Q: What does r2SCAN meta-GGA give for Ba2ZrTiO6 (P4/mmm) (1 + 1 superlattice) (remark: doubtful)?
A: The hole effective mass (harmonic mean over directions) is 1.291 m0.

Q: What does PBE+D3(BJ) give for a nanosheet of Bi2Se3 (two layers, turned 180°, Se over Bi)?
A: The bilayer binding energy is 0.375 J/m^2.

Q: What does GGA-PBEsol give for SnGeTe2 (R3m) (2 + 2 superlattice)?
A: The volume per atom is 28.6 Å^3/atom.

Q: What does HSE06@PBE give for orthorhombic ordered In0.5Al0.5P (Pmc2_1)?
A: The calculated VBM–CBM gap is 2.20 eV.
When In0.5Al0.5P (alloy, F-43m) is measured, the smallest direct gap is 2.69 eV (film, 5 K).

Q: What does DFT-LDA give for hexagonal Ta3Ti3BSi2 (P-62m) (1 + 1 superlattice) (remark: doubtful: it includes the strain energy of another functional's geometry)?
A: The formation energy is -0.57 eV per atom.

Q: What does GGA-PBEsol give for tetragonal Sr2TiRuO6 (P4/mmm) (remark: doubtful)?
A: The magnetization M is 0.00 μB/atom.

Q: What does LAK give for cubic BaZrO3 (remark: doubtful: it includes the strain energy of another functional's geometry)?
A: The formation energy is -3.64 eV per atom.
In the lab, it shows a formation enthalpy of -1779.5 kJ/mol (298 K).

Q: What does PET-OMAD-S (machine-learned potential) give for orthorhombic ZrTi2VSi4 (Pmmm)?
A: The volume per atom is 14.6 Å^3/atom.

Task: estimate the PBE+D3(BJ) result for a nanosheet of BiSbSe2Te.
Answer: conduction band minimum below the vacuum level 4.64 eV

Task: estimate the r2SCAN meta-GGA result for trigonal ordered Na0.5Li0.5Te (P3m1).
Answer: volume per atom 29.1 Å^3/atom

Task: estimate the GGA-PBEsol result for monoclinic ordered ZrSnS2Se0.5Te1.5 (Cm) (1 + 1 superlattice).
Answer: electronic DOS in a window of about ±0.4 eV centered on the Fermi energy 0.268 states/eV per atom

Q: What does r2SCAN meta-GGA give for 2H-BaMnO3 (P6_3/mmc) (remark: not the ground state)?
A: The maximum local spin moment is 2.810 μB.
When BaMnO3 (P63/mmc) is measured, the ordered moment is 1.31 μB (for Mn, 1.7 K, neutron powder diffraction).

Task: estimate the PBEsol+D4 result for a nanosheet of ordered In0.5Ga0.5Te (two layers, parallel, Te over Ga) (remark: doubtful).
Answer: conduction band minimum below the vacuum level 4.05 eV

Task: estimate the GFN1-xTB (tight binding) result for hexagonal TiMoSe4 (P-6m2) (remark: doubtful: it relaxed to a cell whose proportions differ from the given one's by over 8%).
Answer: volume per atom 19.8 Å^3/atom

Task: estimate the PBE+D3(BJ) result for a nanosheet of MnBi2Te4.
Answer: magnetization M 0.71 μB/atom

Task: estimate the PBE+D3(BJ) result for a nanosheet of MoSSe (two layers, turned 180°, S over a hollow) (remark: doubtful).
Answer: VBM depth below vacuum 4.48 eV

Task: estimate the RPBE result for orthorhombic ordered Ta0.5Nb0.5As0.5P0.5 (Imm2) (3 + 3 superlattice).
Answer: volume per atom 17.2 Å^3/atom

Q: What does GGA-PBEsol give for a nanosheet of WTe2 (remark: doubtful: it includes the strain energy of another functional's geometry)?
A: The formation energy is -0.01 eV per atom.

Q: What does PBE+D3(BJ) give for a nanosheet of ordered InSe0.5S0.5 (two layers, turned 180°, Se over S) (remark: doubtful)?
A: The conduction band minimum below the vacuum level is 4.85 eV.

Task: estimate the SCAN result for orthorhombic Mn2NiCuBiSb (Pmm2) (1 + 1 superlattice).
Answer: electronic DOS in a window of about ±0.4 eV centered on the Fermi energy 0.219 states/eV per atom, electron spin polarization in an energy window around EF 47.09 % and maximum local spin moment 4.156 μB

Task: estimate the GGA-PBE result for rhombohedral CsRbSnCl6 (R-3m) (2 + 2 superlattice) (remark: doubtful).
Answer: hole effective mass (harmonic mean over directions) 1.970 m0

Q: What does LDA+U give for anatase TiO2 (I41/amd)?
A: The volume per atom is 11.2 Å^3/atom.
Measurements on it find a volume of 12.01 Å³/atom (diffraction).

Q: What does GGA-PBEsol give for Li2TaNbO6 (R3)?
A: The hole effective mass (harmonic mean over directions) is 2.005 m0.

Q: What does GGA-PBE give for monoclinic FeRuSiP (Pm) (1 + 1 superlattice)?
A: The magnetization M is 0.10 μB/atom.